DFT results

1. ordered W0.5Mo0.5Se2 (Pmmn), nanosheet, 1 layer: DFT-LDA theoretical minimum direct band gap 1.479 eV; vs experimental value: bulk W0.5Mo0.5Se2 (alloy, P63/mmc): smallest direct gap = 1.56 eV (optical absorption at room temperature)